Crystal & Symmetry & System & Method & Remark & Result & measured \\
\hline
rutile VO$_{2}$ (100) & - & 11.5 Å thick & PBE & - & DOS within ~0.2 eV of E$_{F}$ 0.459 states/eV per atom; DOS spin polarization near E$_{F}$ 96.48 %; largest local spin magnetic moment μ$_{spin}$ 1.301 μ_B & - \\
NiFe intermetallic & P$\bar{6}$m2 & (11$\bar{2}$0) facet, 4.9 Å thick & PBEsol & - & surface energy σ 2.6 J/m^2 & - \\
Al$_{3}$P$_{2}$As (010) & Imm2 & 11.7 Å thick & HSE06@PBE & - & EA 4.2 eV & - \\
In$_{3}$PAs$_{2}$ (11$\bar{2}$0) & P3m1 & 8.5 Å thick & PBE+D3(BJ) & - & VBM depth below vacuum 4.9 eV & - \\
BiSbS$_{3}$ & P2$_{1}$/m & 2D slab, thickness 1 layer & PBEsol+D3(BJ) & - & VBM depth below vacuum 6.0 eV & - \\
Sn$_{2}$CGe (100) & Pmn2$_{1}$ & 7.8 Å thick & LDA & doubtful: it includes the strain energy of another functional's geometry & surface energy σ 1.0 J/m^2 & - \\
TiTaCoAl$_{3}$ intermetallic & Amm2 & (010) facet, 7.5 Å thick & MACE-MPA-0 (machine-learned potential) & - & surface energy σ 1.8 J/m^2 & - \\
6H-ZnS & - & - & PBE & - & formation energy from the elements -0.8 eV/atom & ZnS (sphalerite, F-43m): formation enthalpy = -202.9 kJ/mol (298 K) \\
β-ZrSi & Cmcm & neutral N interstitial, 24-atom cell, Zr-rich & LDA & doubtful: it includes the strain energy of another functional's geometry & E$_{f}$ -0.8 eV & - \\
ordered Hf$_{0.25}$Zr$_{0.75}$N & Cmmm & substitutional Ti impurity at the Hf site (Ti$_{Hf}$), site fraction 1/4 & PET-OMat-S (machine-learned potential) & - & energy of substitution 0.4 eV & - \\
Mg4AsBr3Cl2 & P-62m & - & LDA & - & single-crystal elastic constant C13 13.08 GPa; single-crystal elastic constant C33 98.86 GPa; single-crystal elastic constant C44 13.78 GPa; maximum zone-centre phonon frequency ω$_{max}$ of the modelled cell 333.8 cm-1; VRH Poisson's ratio 0.378; v$_{L}$ (polycrystal) 4.088 km/s & - \\
PbZnSeTe & R3m & - & PET-MAD-S 1.6+D3(BJ) (machine-learned potential) & - & bulk modulus K 23 GPa & - \\
fcc Co (111) & - & 6.0 Å thick & PW91 & - & DOS within ~0.2 eV of E$_{F}$ 1.252 states/eV per atom; DOS spin polarization near E$_{F}$ -76.91 %; largest local spin magnetic moment μ$_{spin}$ 1.770 μ_B & - \\
Li$_{3}$NbTeS$_{3}$ & R3m & - & PBEsol & - & bulk modulus K 11 GPa & - \\
iridium platinum germanide IrPtGe$_{2}$ & Pmn2$_{1}$ & (100) facet, 5.5 Å thick & PBEsol & - & calculated E$_{g}$ 0.0 eV & - \\
gallium phosphide GaP & R$\bar{3}$m & - & PBE0@PBE & - & calculated direct band gap 2.528 eV & GaP (phase not stated): smallest direct gap = 2.88 eV (77 K) \\
Ga2TeSe & P3m1 & sheet, 2 layers & LDA & doubtful & VBM depth below vacuum 5.6 eV & - \\
Tl$_{2}$ZnGeSe$_{4}$ & I$\bar{4}$2m & - & HSE06@PBE & - & calculated direct band gap 0.725 eV & - \\
TiO$_{2}$-II & - & substitutional N impurity at the O site (N$_{O}$), site fraction 1/16 & PBE & - & energy of substitution 4.9 eV & - \\
trigonal K$_{2}$GeF$_{6}$ & - & - & PBEsol & - & formation energy from the elements -2.8 eV/atom & formation enthalpy = -2603 kJ/mol, or -2.998 eV/atom (298 K) \\
ordered W$_{0.5}$Mo$_{0.5}$Te$_{0.25}$S$_{0.75}$Se & Pm & - & r2SCAN+D3(BJ) & - & directional harmonic mean hole mass ⟨1/m$_{h}$*⟩⁻¹ 0.923 m0; WMoS$_{2}$Se$_{2}$–WMoTe$_{2}$Se$_{2}$ mixing energy (Pm endmembers as reference) 10.48 meV/atom & - \\
Hg$_{2}$SiO$_{4}$ & Fddd & neutral O-site vacancy (V$_{O}$), supercell size: 28 atoms & PBE0@PBE & - & calculated width of the largest electronic gap close to E$_{F}$ 3.236 eV; calculated gap between the highest occupied and lowest unoccupied levels 3.236 eV & - \\
vanadium tantalum selenide VTaSe$_{4}$ & P$\bar{6}$m2 & neutral Se-site vacancy (v$_{Se}$) (next to 3 Ta), 24 atoms per supercell, pure elements as reference & PET-OMat-S (machine-learned potential) & doubtful: it includes the strain energy of another functional's geometry & E$_{f}$ 2.5 eV & - \\
Sr$_{2}$TlAsI$_{2}$ & P$\bar{6}$m2 & neutral antisite As on the Tl sublattice (As$_{Tl}$), 24-atom supercell, +0.75% in-plane biaxial strain, (0001)-oriented in the ordered crystal's frame & PBE & doubtful: the moment doesn't fit the electron count, so bands are partly filled on this k-mesh & calculated width of the largest electronic gap close to E$_{F}$ 0.262 eV; calculated gap between the highest occupied and lowest unoccupied levels 0.000 eV & - \\
Rh & Fm-3m & (111) surface, 6.6 Å film & PBEsol & - & vacuum work function 5.2 eV & work function = 5.46 eV (single crystal, (111) face, recommended value from a review of measurements) \\
C15 HfZn$_{2}$ & Fd$\bar{3}$m & substitutional Cu impurity at the Zn site (Cu$_{Zn}$), 25% Cu doping & PBEsol & - & DOS within ~0.4 eV of E$_{F}$ 0.975 states/eV per atom & - \\
HfRe$_{2}$ intermetallic & P6$_{3}$/mmc & (10$\bar{1}$0) facet, 4.5 Å thick & PET-MAD-S 1.6 (machine-learned potential) & - & surface energy σ 3.2 J/m^2 & - \\
gallium bismuth aluminum oxide Ga$_{3}$Bi$_{3}$Al$_{2}$O$_{12}$ & R3 & - & r2SCAN & doubtful: it includes the strain energy of another functional's geometry & formation energy from the elements -2.0 eV/atom & - \\
NiAl intermetallic & R$\bar{3}$m & substitutional Au impurity at the Ni site (Au$_{Ni}$), in-plane biaxial strain of +1.6%, (0001) orientation (pseudocubic {111}), 1-in-16 substitution & PBEsol & - & DOS within ~0.4 eV of E$_{F}$ 0.489 states/eV per atom & - \\
Ta2WNb3C3N3 & P31m & - & PET-OMat-S (machine-learned potential) & - & mean atomic volume 11 Å^3/atom & - \\
Tl$_{2}$VCS (11$\bar{2}$0) & P$\bar{6}$m2 & 3.4 Å thick & LDA & - & surface energy σ 0.8 J/m^2 & - \\
2H-WS2 & P63/mmc & neutral W interstitial, 24-atom cell, S-rich & SevenNet-0 (machine-learned potential) & doubtful: it includes the strain energy of another functional's geometry & E$_{f}$ 5.1 eV & - \\